DFT results

At the SCAN level, 1T-Li2MnO2 (+0.5% [0001] uniaxial strain) shows a net magnetic moment of 1.0 μB per atom.
According to TPSS, Zr2Ti2CN3 (space group R3m) (remark: doubtful: it includes the strain energy of another functional's geometry) has a formation energy of -1.6 eV per atom.
At the DFT (PBEsol) level, the Pt-Tl compound PtTl4 (space group Im-3m) (external pressure of 2 GPa) shows a volume of 27 Å³ per atom.
According to MACE-MPA-0 (machine-learned potential), CoCuAl2 (space group P3m1) has a shear modulus (Hill average) of 45.56 GPa, a Young's modulus (Hill average) of 121.8 GPa, an elastic constant C11 of 184.1 GPa, an elastic constant C12 of 95.61 GPa, an elastic constant C13 of 84.84 GPa and an elastic constant C33 of 221.8 GPa.
According to PET-MAD-S 1.6 (machine-learned potential), the rubidium cadmium fluoride RbCdF3 (space group Pm-3m) (using the RbZnF3 cell parameters) has a lowest optical phonon at the zone centre (negative if imaginary) of -65.64 cm⁻¹.
According to HSE06@PBE, the cadmium oxide CdO (space group P4_2/mnm) has a calculated smallest direct gap of 0.991 eV. Experimentally, CdO (Fm-3m) has a smallest direct gap of 2.2 eV.
At the PET-MAD-S 1.6 (machine-learned potential) level, Zn2PH (space group P-6m2) (external pressure of 6 GPa) shows a volume of 15 Å³ per atom.
According to RPBE+D3, 4H-Ag (space group P63/mmc) (+6.75% shear strain between [1-100] and [0001]) (remark: doubtful) has a mean Fermi velocity of 12.95 10⁵ m/s.
According to r2SCAN meta-GGA, TiWRuAl2 (space group I4mm) has a lattice constant a of 3.118 Å, a lattice constant c of 15.18 Å, a density of 8.700 g/cm³, a mean distance to the nearest neighbour of 2.633 Å, a shortest distance from W to its first shell of neighbours of 2.669 Å and a longest distance from W to its first shell of neighbours of 3.196 Å.
At the DFT (PBE) level, the titanium molybdenum tin selenide TiMo2SnSe8 (space group C2/m) (-1% [001] uniaxial strain) shows a density of states within about 0.4 eV of the Fermi level of 0.498 states/eV per atom.
At the DFT (PBE) level, Ta4O5S5 (space group P-1) shows a volume of 24 Å³ per atom.
At the DFT (PBEsol) level, B1 MgSe shows a mean electronic relative permittivity of 6.634, a long-wavelength refractive index (mean over directions) of 2.576 and a birefringence (extraordinary less ordinary index) of 0.000. In experiments on it, the electronic permittivity is 5.9 (rock salt) and the refractive index is 2.44 (rock salt, at 589 nm).
According to PET-OMAD-S (machine-learned potential), the rubidium antimonide RbSb2 (space group Fd-3m) has a shear modulus (Hill average) of 17.44 GPa, a Young's modulus (Hill average) of 44.92 GPa, an elastic constant C11 of 56.89 GPa, an elastic constant C12 of 24.55 GPa, an elastic constant C44 of 18.33 GPa and a Poisson's ratio (Hill average) of 0.288.
At the PW91 level, Ni4GeSi3 (space group R3) (+1% equibiaxial strain in (0001), other strain components zero) shows a calculated band gap of 0.0 eV.
According to revPBE, K (space group Im-3m) has a density of states within about 0.2 eV of the Fermi level of 0.654 states/eV per atom, a mean Fermi velocity of 9.186 10⁵ m/s, a Drude plasma energy (mean over directions) of 4.601 eV and a resistivity times mean free path, ρλ (mean over directions) of 21.09 10⁻¹⁶ Ω m². In the lab, K (Im-3m) shows a plasma energy of 3.84 eV (300 K, extrapolated from infrared, Drude fit from infrared).
At the r2SCAN meta-GGA level, rock-salt HfN (space group Fm-3m) (external pressure of 20 GPa) shows a volume of 11 Å³ per atom. As measured, HfN (Fm-3m) at ambient pressure has a volume of 11.53 Å³/atom (diffraction).
At the DFT (PBEsol) level, GeZrTi2O8 (space group I-4m2) (on the lattice of HfZrTi2O8) shows a mean distance to the nearest neighbour of 1.853 Å and a mean distance from the Ge site to its 8 nearest neighbours of 2.213 Å.
According to DFT (PBEsol), Ga2AlP3 (space group Cmc21) (+2.4% biaxial strain in the (100) plane) has a volume of 21 Å³ per atom.
At the DFT (PBE) level, Li2ScSbS4 (space group C2/m) shows a calculated band gap of 1.2 eV.
At the DFT (PBEsol) level, a nanosheet of ScSbSe3 shows a formation energy of -0.9 eV per atom.
According to PET-OMAD-S (machine-learned potential), the sodium gold antimonide NaAu4Sb2 (space group R-3m) has a lowest optical phonon at the zone centre (negative if imaginary) of 35.04 cm⁻¹.
According to DFT (PBEsol), the gallium antimonide GaSb (space group I-4m2) (-1.5% [110] uniaxial strain) has a lowest optical phonon at the zone centre (negative if imaginary) of 54.79 cm⁻¹.
According to HSE06@PBE, In2Ga6Te3Se5 (space group P3m1) (+3.6% shear strain between [1-100] and [0001]) has a calculated band gap of 1.0 eV.
According to PBE+U, the manganese vanadium chromium oxide Mn2VCr3O8 (space group C2/m) has a formation energy of -2.4 eV per atom.
According to r2SCAN meta-GGA, the Ni-Ag-Sn compound Ni3Ag3Sn2 (space group P4mm) ([110]–[001] shear strain: +1.5%) has a density of states within about 0.2 eV of the Fermi level of 0.538 states/eV per atom.
According to PET-OMAD-S (machine-learned potential), K2CdSiSe4 (space group I-4) (+1% uniaxial strain along [110]) has an energy relative to the unstrained cell of -0.128 meV/atom and a uniaxial stress, positive in tension of -0.127 GPa.
At the MACE-MPA-0 (machine-learned potential) level, the calcium copper phosphide CaCu2P2 (space group I4/mmm) shows a volume of 16 Å³ per atom.
According to SevenNet-l3i5 (machine-learned potential), the Ca-Zr-Mn-Co compound CaZrMn2Co2 (space group Imm2) has a volume of 15 Å³ per atom.
At the PET-MAD-S 1.6+D3(BJ) (machine-learned potential) level, zinc-blende AlSb (biaxially strained by -2.4% in the (001) plane) (remark: without LO-TO splitting) shows a highest zone-center phonon frequency of 321 cm⁻¹. Experimentally, unstrained AlSb (F-43m) has a highest zone-centre phonon of 319 cm⁻¹ (infrared reststrahlen reflectivity).
According to PBE+D3(BJ), the tungsten tin sulfide WSnS4 (space group P-6m2) has a volume of 20 Å³ per atom.
According to PBE+D3(BJ), BiSb3Se6 (space group R3m) (+2.25% shear strain between [1-100] and [0001]) has a mean distance to the nearest neighbour of 2.841 Å, a shortest distance from Se to its first shell of neighbours of 2.795 Å and a longest distance from Se to its first shell of neighbours of 3.062 Å.
According to DFT (PBEsol), MgZnSSe (space group P3m1) has a mean electron effective mass of 0.15 electron masses.